DFT results

Calculations on MgZnSn2O6 [R3] (on the lattice of MgZnGe2O6) with GW (G₀W₀@PBEsol) yield a calculated energy band gap of 5.09 eV.

Calculations on Mg1 S2 Sn1 [P4mm] (P = 3 GPa) with DFT-LDA yield a calculated energy band gap of 0.00 eV.

Calculations on cubic perovskite lead metastannate with GW (G₀W₀@PBE) yield a calculated energy band gap of 2.57 eV. Experiment gives PbSnO3 (Fd-3m) a band gap of 2.8 eV (powder, UV-vis diffuse reflectance).

With HSE06@PBE, we obtain for a sheet of PbSO4 (on the lattice of SnSO4) a calculated energy band gap of 5.87 eV.

Calculations on silver selenide [Cmcm] (input structure: Cmcm, No. 63) with WC yield a calculated energy band gap of 0.25 eV. Measurements on Ag2Se (P212121) find a band gap of 0.2 eV (polycrystal).

With HSE06@PBE, we obtain for lead diselenite [P2$_{1}$/c] (ε_[010] = -1%, uniaxial) a calculated energy band gap of 4.47 eV.

With GGA-PBE, we obtain for TiGeO4 [Cmmm] (on the lattice of SnGeO4) a calculated energy band gap of 0.67 eV.

With PBE0@PBE, we obtain for zirconium oxysulfide [P-4m2] (P = 15 GPa) a calculated energy band gap of 4.11 eV.

Calculations on MgZnSe2 [P3m1] (-1.6% biaxial strain in the (0001) plane) with PBE0@PBE yield a calculated energy band gap of 3.42 eV.

With HSE06@PBE, we obtain for Mg3S2Se [P-3m1] (+2% biaxial strain in the (11-20) plane) a calculated energy band gap of 2.78 eV.

With HSEsol, we obtain for HfZrTiTe6 [R3] a calculated energy band gap of 0.00 eV.

With HSE06@PBE, we obtain for hafnium silicate [P-3m1] (with the lattice vectors of GeSiO$_{4}$) a calculated energy band gap of 5.38 eV. Measurements on unstrained HfSiO4 (amorphous) find a band gap of 6.0 eV.

With DFT-LDA, we obtain for Ge1 N2 O1 Si1 [Cm] (biaxially strained by -0.75% in the (100) plane) a calculated energy band gap of 3.80 eV.

Calculations on Sc1 Si2 V1 [Pmn2$_{1}$] (biaxially strained by +2% in the (001) plane) with PW91 yield a calculated energy band gap of 0.00 eV.

Calculations on C1 N1 Nb2 [P4/nmm] (ε_[001] = +3%, uniaxial) with AM05 yield a calculated energy band gap of 0.00 eV.

Calculations on calcium sulfate [F-43m] (ε_[111] = -1%, uniaxial) with HSE06 hybrid DFT yield a calculated energy band gap of 6.57 eV.

With DFT-LDA, we obtain for silica [C2] (biaxially strained by +2% in the (001) plane) a calculated energy band gap of 5.39 eV. When unstrained SiO2 (hexagonal, P3121) is measured, the band gap is 8.9 eV (direct).

Calculations on Na2CuF4 [P21/c] (+2% uniaxial strain along [010]) with SCAN yield a calculated energy band gap of 2.10 eV.

Calculations on CsLuC2O6 [C2/c] (+2% uniaxial strain along [100]) with HSE06@PBE yield a calculated energy band gap of 6.55 eV.

Calculations on Au1 Co1 Sn2 Zr2 [R3m] with GGA-PBEsol yield a calculated energy band gap of 0.85 eV.

Calculations on magnesium peroxide [I4$_{1}$/amd] with RPBE yield a calculated energy band gap of 0.00 eV. Measurements on MgO2 (Pa-3) find an optical gap of 4.41 eV (nanostructure, UV-Vis absorption).

Calculations on lithium phosphate [Pnma] ((001) biaxial strain, ε$_{∥}$ = -3%, ε$_{⊥}$ = 0) with HSE06@PBE yield a calculated energy band gap of 8.14 eV. When unstrained Li3PO4 (Pnma) is measured, the optical gap is 8.37 eV (single crystal, 78 K, optical absorption edge at K = 100 cm-1).

Calculations on ordered Ge$_{0.125}$Si$_{0.875}$ [P-43m] ((001) biaxial strain, ε$_{∥}$ = -3.6%, ε$_{⊥}$ = 0) with DFT-LDA yield a calculated energy band gap of 0.00 eV.

With PBE+D3, we obtain for ordered SnS$_{1.5}$Te$_{0.5}$ [C2] (P = 1 GPa) a calculated energy band gap of 1.29 eV.